DFT results

| Compound | Symmetry | Case | measured | Theory | Remark | Result |
|---|---|---|---|---|---|---|
| rhombohedral BaCaAuGa | No. 160 | keeping the BaCaIrGa lattice | - | WC | doubtful | mean Fermi velocity 3.106 10⁵ m/s |
| tetragonal Sb3O4Br | No. 123 | - | - | PBEsol | doubtful | static dielectric constant 87.4 |
| tetragonal MgZnSeS | No. 109 | - | - | PBEsol | without LO-TO splitting | highest zone-center phonon 280 cm⁻¹ |
| tetragonal TiZrSn2As2 | No. 99 | keeping the TiZrSn2Sb2 lattice | - | r²SCAN | - | lowest optical phonon at the zone centre (negative if imaginary) -46.42 cm⁻¹ |
| monoclinic NaAlS2 | No. 15 | - | - | MS2 | doubtful: it includes the strain energy of another functional's geometry | formation energy -1.34 eV per atom |
| trigonal WRe2S5Te | No. 156 | - | - | HSE06+D3(BJ) | - | formation energy -0.52 eV per atom |
| cubic Mg2GeO4 | No. 227 | (001) in-plane biaxial strain of -1% | - | PBEsol | - | static dielectric constant 8.4 |
| luzonite-type In0.25Ga0.75N | - | - | In0.25Ga0.75N (alloy, P63mc): band gap 2.55 eV (film, 105 nm, 295 K, optical transmission) | CAM-B3LYP | - | calculated smallest direct gap 5.043 eV |
| monoclinic CuCdGaS3 | No. 8 | - | - | TASK | - | calculated band gap 1.16 eV |
| 2H-CuAlO2 | P63/mmc | -2% biaxial strain in the (11-20) plane | unstrained CuAlO2 (P63/mmc): a = 2.863, c = 11.314 Å; unstrained CuAlO2 (delafossite, R-3m): density 5.06 g/cm³ | r²SCAN | - | lattice constant a 2.809 Å; lattice constant c 11.09 Å; density 5.288 g/cm³; mean distance to the nearest neighbour 1.839 Å; shortest distance from Cu to its first shell of neighbours 1.830 Å; longest distance from Cu to its first shell of neighbours 1.830 Å |
| cubic ZrRu2Sn | No. 225 | (001) in-plane biaxial strain of -1% | - | rev-vdW-DF2 | - | density of states within about 0.2 eV of the Fermi level 0.114 states/eV per atom; energy relative to the unstrained cell 3.870 meV/atom; mean in-plane stress, positive in tension -3.678 GPa |
| monoclinic LaAuS2 | No. 11 | uniaxially strained by +1.2% along [100] | - | PET-OMat-S (machine-learned potential) | doubtful | energy relative to the unstrained cell 0.579 meV/atom; uniaxial stress, positive in tension 0.482 GPa |
| orthorhombic FrPtH2 | No. 63 | - | - | HISS | - | volume 23.9 Å³ per atom |
| monoclinic SnSi2Ge3 | No. 8 | (001) in-plane biaxial strain of +1% | - | GFN1-xTB (tight binding) | without LO-TO splitting | highest zone-center phonon 394 cm⁻¹ |
| tetragonal In2AlP2As | No. 119 | - | - | PBEsol | - | elastic constant C13 53.99 GPa; elastic constant C33 95.36 GPa; elastic constant C44 43.49 GPa; Poisson's ratio (Hill average) 0.291; Vickers hardness (empirical estimate) 5.065 GPa; longitudinal speed of sound in a polycrystal 5.052 km/s |
| trigonal MgZn2F6 | No. 162 | - | - | r²SCAN | - | calculated band gap 5.31 eV |
| orthorhombic Na4Be4As3P | No. 44 | - | - | PET-MAD-S 1.6+D3(BJ) (machine-learned potential) | - | transverse speed of sound in a polycrystal 3.652 km/s; elastic Debye temperature 459.5 K |
| B1 CdS | - | (110) in-plane biaxial strain of -0.5% | CdS (F-43m): highest zone-centre phonon 246 cm⁻¹ (film, 4.1 nm, 100 K, in situ resonant Raman) | r²SCAN | without LO-TO splitting | highest zone-center phonon 149 cm⁻¹ |
| rhombohedral CoMnO3 | No. 146 | - | - | PBEsol | - | calculated band gap 0.00 eV |
| monoclinic Zn5NiO6 | No. 12 | - | - | PBEsol+SOC | - | magnetic moment 0.17 μB per atom |
| trigonal SrMg2H6 | No. 162 | (11-20) in-plane biaxial strain of -2.25% | - | r²SCAN | - | volume 12.6 Å³ per atom |
| monoclinic Ba6S5Te | No. 12 | - | - | SevenNet-0 (machine-learned potential) | - | shear modulus (Hill average) 18.33 GPa; Young's modulus (Hill average) 46.77 GPa; Poisson's ratio (Hill average) 0.276; longitudinal speed of sound in a polycrystal 3.695 km/s; transverse speed of sound in a polycrystal 2.056 km/s; elastic Debye temperature 207.4 K |
| Pt4Ta3Nb | I4/mmm | - | - | PET-MAD-S 1.6 (machine-learned potential) | without LO-TO splitting | highest zone-center phonon 242 cm⁻¹ |
| Nb5Pt | Cmmm | - | - | PBEsol | - | formation energy -0.25 eV per atom |